Formula	Space group	System	Method	Remark	Result	lab value
rutile GeO2	P42/mnm	-0.5% biaxial strain in the (001) plane	DFT (PBEsol)	-	E_strained − E_unstrained 0.625 meV/atom; mean biaxial stress (tension positive) -1.758 GPa	-
TaNbCN	P3m1	-	rSCAN	-	average DOS within approximately ±0.2 eV of the Fermi level 0.388 states/eV per atom; avg. Fermi velocity v_F 4.674 10⁵ m/s	-
ZrCuGa2	P4/nmm, no. 129	fixed ZrCuSi2 cell	DFT (PBEsol)	-	average DOS within approximately ±0.2 eV of the Fermi level 0.514 states/eV per atom	-
ordered SnS0.5Se1.5	-	free-standing 2D crystal	DFT (PBEsol)	-	a 3.765 Å; unit cell dimension b 6.514 Å; mean NN distance 2.647 Å; thickness between the outermost atoms 3.209 Å	-
Ga3InSb4	R3m	-	MACE-MPA-0 (machine-learned potential)	-	enthalpy of formation -0.14 eV atom⁻¹	-
NiAs-type CrSb	P63/mmc	-	DFT (PBE)	without LO-TO splitting	ω_max(Γ) 257 cm-1	-
cadmium diiodide	-	free-standing 2D crystal, in-plane ε_xx = ε_yy = +3%	HSE06@PBE	-	valence band maximum below the vacuum level 7.05 eV	-
Ag3Sb	P-6m2	+2% biaxial strain in the (0001) plane	DFT (PBEsol)	-	E_strained − E_unstrained 4.847 meV/atom; mean biaxial stress (tension positive) 2.095 GPa	-
HfZr2N3	P-3m1	-2% biaxial strain in the (0001) plane	DFT (PBEsol)	-	average DOS within approximately ±0.2 eV of the Fermi level 0.293 states/eV per atom; E_strained − E_unstrained 14.52 meV/atom; mean biaxial stress (tension positive) -10.20 GPa	-
demicheleite-(I) (bismuth thioiodide)	-	+3% [010] uniaxial strain	r²SCAN+D4	-	V/N 31.7 Å³ per atom	unstrained BiSI (Pnma): volume = 29.62 Å³/atom (diffraction)
cadmium tin diarsenide	R3m, no. 160	-	DFT (PBEsol)	-	V/N 28.2 Å³ per atom	-
TiNbO4	I-4m2	-	DFT (PBE)	-	average DOS within approximately ±0.2 eV of the Fermi level 0.579 states/eV per atom; spin polarization near the Fermi level 71.76 %; maximum local spin moment 0.358 Bohr magnetons; energy per atom referenced to the P-421m structure 6.09 meV/atom	-
BiFe2SbO6	Cm, no. 8	(100) plane strained biaxially by -2%	DFT (PBE)	doubtful	average DOS within approximately ±0.2 eV of the Fermi level 0.174 states/eV per atom; spin polarization near the Fermi level -18.86 %	-
CuSn4AuBi4	C2, no. 5	(001) in-plane biaxial strain of +2.4%, no out-of-plane cell relaxation	DFT (PBE)	-	average DOS within approximately ±0.2 eV of the Fermi level 0.551 states/eV per atom; E_strained − E_unstrained 9.908 meV/atom; mean biaxial stress (tension positive) 2.062 GPa	-
Sr2HfZrO6	P4/mbm, no. 127	(001) plane strained biaxially by +1.2%	DFT (PBE)	doubtful	harmonic mean of the directional hole effective masses 2.362 m₀	-
MoNiP2	P-3m1	+1.6% biaxial strain in the (0001) plane	r2SCAN meta-GGA	-	average DOS within approximately ±0.2 eV of the Fermi level 0.266 states/eV per atom	-